Computed values

When tungsten tetrachloride [C2/m, monoclinic] is calculated with r2SCAN, the mean atomic volume is 25 Å^3/atom.
We ran MS2 on filled skutterudite LaFe$_4$Sb$_{12}$ and found that its mean atomic volume is 22 Å^3/atom.
When orthorhombic silver chromate is calculated with optB86b-vdW, the mean atomic volume is 14 Å^3/atom. When it is measured, the volume is 13.99 Å³/atom (diffraction).
We ran PBEsol on AuCu3-type TmPt$_3$ and found that its mean atomic volume is 16 Å^3/atom. Experiment gives TmPt3 (Pm-3m) a volume of 16.48 Å³/atom (diffraction).